First-principles data

Crystal  Symmetry  Case  Theory  Remark  Computed largest energy gap near the Fermi level [eV]  Computed energy separation between the highest filled and lowest empty states [eV]  lab value
Pb2ZrTiO6  P4mm  neutral O vacancy (next to 1 Zr), 30-atom cell  HSE06  -  1.667  1.590  -
alpha-cesium chloride  -  neutral cesium-site vacancy, 32 atoms per supercell  r2SCAN  doubtful: the moment doesn't fit the electron count, so bands are partly filled on this k-mesh  6.045  0.000  undoped CsCl (Pm-3m): band gap = 8.3 eV
WSSe  #164  neutral sulfur-site vacancy, +1.5% biaxial strain in the (0001) plane of the ordered structure, 24-atom supercell  LDA  -  0.312  0.312  WSSe (P3m1): optical gap = 1.89 eV (film, 1 layer, 4 K, reflectance contrast and photoluminescence)
ordered Si0.5Ge2.5N4  #9  -  r2SCAN  -  3.225  3.225  -